Calculated properties

## 1T-TiS2 (P-3m1)
BEEF-vdW results
lattice constant a: 3.435 Å
lattice constant c: 6.217 Å
experiment: a = 3.41 Å (CdI2 type)

## tetragonal SnTiRh2 (I4/mmm)
vdW-DF2 results
lattice constant a: 4.256 Å
lattice constant c: 7.546 Å

## monoclinic AuRbI3 (C2/m)
r²SCAN results
lattice constant a: 13.585 Å
lattice constant b: 8.033 Å
lattice constant c: 8.757 Å
cell angle β: 118.23 degrees
experiment: a = 13.447, b = 7.873, c = 8.767 Å (single crystal, 200 K, single-crystal X-ray diffraction, on the paper's own axes)

## monoclinic Rb4GeP4S12 (C2/c)
AM05 results
lattice constant a: 12.904 Å
lattice constant b: 8.406 Å
lattice constant c: 24.142 Å
cell angle β: 102.34 degrees

## full-Heusler TiRu2Ge
r²SCAN0 results
lattice constant a: 5.992 Å
experiment: a = 6.034 Å (polycrystal, 300 K, powder X-ray diffraction)

## alpha-Nb2C (Pnma)
AM05 results
lattice constant a: 10.856 Å
lattice constant b: 3.068 Å
lattice constant c: 4.945 Å

## K2Au2SnS4 (P-1)
r²SCAN+rVV10 results
lattice constant a: 7.241 Å
lattice constant b: 8.152 Å
lattice constant c: 9.040 Å
cell angle α: 72.48 degrees
cell angle β: 82.68 degrees
cell angle γ: 69.03 degrees

## jalpaite (CuAg3S2)
r²SCAN+D4 results
lattice constant a: 8.226 Å
lattice constant c: 12.549 Å
experiment: a = 8.663, c = 11.743 Å (jalpaite)

## bcc Fe (Im-3m)
vdW-DF3-opt2 results
lattice constant a: 2.806 Å
experiment: a = 2.866 Å (bcc, 293 K, high-purity iron)

## 1T-SnSe2 (P-3m1)
r²SCANh results
lattice constant a: 3.827 Å
lattice constant c: 6.547 Å
experiment: a = 3.811 Å (CdI2 type (C6))

## BiAgCs2Br6 double perovskite
PBE+D3 results
lattice constant a: 11.305 Å
experiment: a = 11.25 Å (cubic double perovskite, powder X-ray diffraction)

## YAu3 (Pmmn)
PBEsol results
lattice constant a: 4.966 Å
lattice constant b: 6.064 Å
lattice constant c: 5.086 Å

## Ti3GeC2 (P63/mmc)
HSE06+D3 results
lattice constant a: 3.029 Å
lattice constant c: 17.520 Å
experiment: a = 3.07, c = 17.76 Å

## tetragonal Au2Ho (I4/mmm)
HSE06+D3 results
lattice constant a: 3.625 Å
lattice constant c: 8.862 Å
experiment: a = 3.676, c = 8.934 Å (CaC2 type)

## NiB (Cmcm)
PBE+D3 results
lattice constant a: 2.909 Å
lattice constant b: 7.311 Å
lattice constant c: 2.956 Å
experiment: a = 2.93 Å (oC8, on the paper's own axes)

## LaRh (Cmcm)
SCAN results
lattice constant a: 3.970 Å
lattice constant b: 11.445 Å
lattice constant c: 4.121 Å

## cubic GdAs (Fm-3m)
BEEF-vdW results
lattice constant a: 5.938 Å
experiment: a = 5.86 Å (NaCl structure)

## tetragonal ThOSe (P4/nmm)
r²SCAN+rVV10 results
lattice constant a: 4.028 Å
lattice constant c: 7.031 Å
experiment: a = 4.018, c = 7.02 Å (100 K, diffraction)

## cotunnite-type SrH2 (Pnma)
r²SCAN+rVV10 results
lattice constant a: 6.311 Å
lattice constant b: 3.826 Å
lattice constant c: 7.274 Å
experiment: a = 6.382, b = 3.874, c = 7.322 Å (powder X-ray diffraction, on the paper's own axes)

## tetragonal OsO2 (P42/mnm)
r²SCAN+rVV10 results
lattice constant a: 4.452 Å
lattice constant c: 3.192 Å
experiment: a = 4.51, c = 3.19 Å (tetragonal)

## β-AlLi (Fd-3m)
r²SCAN results
lattice constant a: 6.344 Å
experiment: a = 6.37 Å (δ, cubic)

## 2H-WSe2
PBE results
lattice constant a: 3.321 Å
lattice constant c: 15.304 Å
experiment: a = 3.286 Å (2H)

## orthorhombic BiO4I (Pca21)
optB88-vdW results
lattice constant a: 5.673 Å
lattice constant b: 11.106 Å
lattice constant c: 5.750 Å
experiment: a = 5.658, b = 11.039, c = 5.748 Å (296 K, diffraction, on the paper's own axes)

## C16 NiZr2 (I4/mcm)
revPBE results
lattice constant a: 6.537 Å
lattice constant c: 5.276 Å
experiment: a = 6.477, c = 5.241 Å